Simulation summary

Sn3S2Se4 (R3) was studied in PET-MAD-S 1.6+D3(BJ) (machine-learned potential), where its volume equals 25.0 Å3/atom.
Cu7Au2Zn3 (P321) was studied in PET-OMAD-S (machine-learned potential), where its volume equals 12.9 Å3/atom.
In the lab, GeO2 (P42/mnm) shows a volume of 9.26 Å³/atom (diffraction). β-quartz GeO2 was studied in PBE, where its volume equals 16.7 Å3/atom.
epsilon-Lu2S3 was studied in PBEsol, where its volume equals 23.1 Å3/atom.
Nb4NiSi (P4/mcc) was studied in PBEsol, where its volume equals 15.6 Å3/atom.
Experimentally, SnS (Fm-3m) has a volume of 24.39 Å³/atom (diffraction). Within LDA, rocksalt SnS is found to have a volume of 23.1 Å3/atom.
Within LDA, Ni4AgCuSn2 (P4/mmm) is found to have a volume of 13.2 Å3/atom.
ordered InP0.75As0.25 (I2_12_12_1) was studied in PBE, where its volume equals 27.2 Å3/atom.
Measurements on ZrO2 (Pca21) find a volume of 11.28 Å³/atom (diffraction). Within PBE, ZrO2 (Pca2_1) is found to have a volume of 11.6 Å3/atom.
In the lab, In2S3 (R-3c) shows a volume of 21.83 Å³/atom (diffraction). Within SevenNet-0+D3(BJ) (machine-learned potential), In2S3 (Cm) is found to have a volume of 25.4 Å3/atom.
TaNb2N3 (R32) was studied in PET-MAD-S 1.6 (machine-learned potential), where its volume equals 10.9 Å3/atom.
Within rigid-ion Morse (force field), Ti2SnO6 (C222) is found to have a volume of 20.7 Å3/atom.
Within PBE, Sn2Si2SO7 (Cm) is found to have a volume of 13.4 Å3/atom.
Within PBE, Cu3In2AlO6 (C2/m) is found to have a volume of 12.8 Å3/atom.
Measurements on TiC (Fm-3m) find a volume of 10.13 Å³/atom (diffraction). rocksalt TiC (Fm-3m) was studied in PBE, where its volume equals 10.2 Å3/atom.
When CoSi2 (Fm-3m) is measured, the volume is 12.87 Å³/atom (diffraction). Within PBE, fluorite-type CoSi2 (Fm-3m) is found to have a volume of 12.8 Å3/atom.
Within PBEsol, ordered Sn0.5Si0.5O2 (C222_1) is found to have a volume of 16.3 Å3/atom.
Within SevenNet-0 (machine-learned potential), Ba3CdInSb4 (Cm) is found to have a volume of 36.7 Å3/atom.
Within PET-OMAD-S (machine-learned potential), CSi3 (R3m) is found to have a volume of 14.5 Å3/atom.
In the lab, Mg3P2 (Pn-3m) shows a volume of 20.75 Å³/atom (diffraction). Within PBEsol, Mg3P2 (P-3m1) is found to have a volume of 19.2 Å3/atom.
AlInGa2As4 (Pm) was studied in PBEsol, where its volume equals 24.0 Å3/atom.
Within PET-MAD-S 1.6 (machine-learned potential), In3PSb2 (P3m1) is found to have a volume of 31.7 Å3/atom.
AuCu2 (P-3m1) was studied in PET-OMat-S (machine-learned potential), where its volume equals 14.2 Å3/atom.
MgHgZnS3 (P3m1) was studied in PET-OMAD-S+D3(BJ) (machine-learned potential), where its volume equals 21.6 Å3/atom.
In2TaVO8 (Amm2) was studied in revPBE, where its volume equals 15.1 Å3/atom.
PtAu (P4/mmm) was studied in CHGNet 0.3.0 (machine-learned potential), where its volume equals 16.9 Å3/atom.
Within SevenNet-l3i5 (machine-learned potential), C3Si (R3m) is found to have a volume of 8.0 Å3/atom.
K4AgAuAs2 (C2/m) was studied in PBE, where its volume equals 30.6 Å3/atom.
In experiments on SiO2 (P41212), the volume is 14.36 Å³/atom (301 K, diffraction). low cristobalite (SiO2) was studied in non-SCC DFTB (tight binding), where its volume equals 13.5 Å3/atom.
Within PBE, Li2CrO3 (Cc) is found to have a volume of 8.4 Å3/atom.
Measurements on ZnIn2S4 (P63mc) find a volume of 22.63 Å³/atom (diffraction). hexagonal ZnIn2S4 (P6_3mc) was studied in r2SCAN+D3(BJ), where its volume equals 22.7 Å3/atom.
Y3NbO7 (Cmcm) was studied in MACE-MPA-0+D3(BJ) (machine-learned potential), where its volume equals 13.4 Å3/atom.